DFT results

HfTi4N5 (C2/m) by SevenNet-l3i5 (machine-learned potential) -> ΔHf -1.77 eV/atom
6H-silicon carbide by DFT (PBEsol) -> ε∞ (isotropic average) 7.232, directionally averaged long-wavelength refractive index 2.689, birefringence (ne − no) 0.048 [observed: electronic permittivity = 6.7 (6H, 300 K), refractive index = 2.6894 (6H, at 498 nm), size of the birefringence = 0.043 (6-layer polytype, at 589 nm, Thibault's sodium-light value)]
Ga3AlP4 (P3m1), on the lattice of Ga3AlAs4 by DFT (PBEsol) -> average electron effective mass 0.09 m0
MgScPtSi (P6_3mc) by DFT (PBE) -> near-Fermi-level density of states (DOS, window half-width ≈ 0.2 eV) 0.291 states/eV per atom
Nb6CoCu (Pm-3) by DFT (r2SCAN) -> near-Fermi-level density of states (DOS, window half-width ≈ 0.2 eV) 0.857 states/eV per atom
CsLaTe2 (R-3m) by DFT (PBEsol) -> volume per atom 41.7 Å3/atom
P2Te3 (Pnma), under biaxial strain of -2% in the (100) plane by PET-OMAD-S+D3(BJ) (machine-learned potential) -> volume per atom 23.2 Å3/atom
W5Mo2N7 (P-6m2), pressure: 4 GPa by MACE-MPA-0 (machine-learned potential) -> volume per atom 9.8 Å3/atom
diamond-cubic germanium (Fd-3m) by DFT (LDA) -> modulus of rigidity (Hill average) 55.66 GPa, modulus of elasticity (Hill average) 133.2 GPa, E − E(P43212) -137.9 meV atom⁻¹, Poisson's ratio from the Hill-averaged bulk and shear moduli 0.197, theoretical Vickers hardness (Hv, empirical model) 8.404 GPa [observed: shear modulus = 56.6 GPa (diamond, isotropic polycrystal average), Young's modulus = 132 GPa, Poisson's ratio = 0.207 (isotropic average of measured elastic constants), microindentation hardness = 7.8 GPa]
Ga2InN2Sb (P3m1) by rev-vdW-DF2 -> near-Fermi-level density of states (DOS, window half-width ≈ 0.2 eV) 0.197 states/eV per atom
PdNiTe4 (P2/m), sheared by +2.25% between the [010] and [100] axes by MS2 -> near-Fermi-level density of states (DOS, window half-width ≈ 0.2 eV) 0.468 states/eV per atom
Ga2S2Te (I4_1md), under biaxial strain of +3.6% in the (001) plane by HSE06@PBE -> calculated minimum direct band gap 3.000 eV